First-principles data

Q: What does PBEsol give for GaIn2O6Sc (R3, rhombohedral)?
A: The V/N is 11.7 Å³ per atom.

Q: What does PBE give for BrCl2CsPb perovskite (P4/mmm, tetragonal) (-2% uniaxial strain along [100])?
A: The V/N is 39.6 Å³ per atom.

Task: estimate the Stillinger-Weber (force field) result for Hg3S2Se (I-4m2).
Answer: V/N 26.1 Å³ per atom

Task: estimate the SevenNet-0 (machine-learned potential) result for AlSb (aluminium antimonide) (F-43m, cubic) (+1.5% uniaxial strain along [001]).
Answer: V/N 30.4 Å³ per atom
In experiments on unstrained AlSb (F-43m), the volume is 28.86 Å³/atom (diffraction).

Task: estimate the SevenNet-l3i5 (machine-learned potential) result for Cs2Tl2I3Cl3 (R3m) (-0.5% biaxial strain in the (0001) plane).
Answer: V/N 43.0 Å³ per atom

Q: What does MACE-MPA-0 (machine-learned potential) give for Fe2CoPdNi4 (C2/m)?
A: The V/N is 11.9 Å³ per atom.

Q: What does SevenNet-0 (machine-learned potential) give for CsCl-type LaZn?
A: The V/N is 26.6 Å³ per atom.
Experimentally, it has a volume of 26.37 Å³/atom (diffraction).

Task: estimate the LDA result for NbPtSi (F-43m, cubic).
Answer: V/N 17.2 Å³ per atom
When NbPtSi (Pnma) is measured, the volume is 15.00 Å³/atom (diffraction).

Q: What does PET-OMAD-S (machine-learned potential) give for Zn2BiNbN4 (Pm)?
A: The V/N is 13.1 Å³ per atom.

Task: estimate the PET-OMAD-S (machine-learned potential) result for Ca2GeLi (F-43m, cubic).
Answer: V/N 22.9 Å³ per atom

Q: What does r2SCAN give for C3GeNb3Sn (Pmm2, orthorhombic)?
A: The V/N is 16.8 Å³ per atom.

Q: What does PBE give for WO3 (P-421m)?
A: The V/N is 14.3 Å³ per atom.
Experiment gives WO3 (P21/c) a volume of 13.22 Å³/atom (diffraction).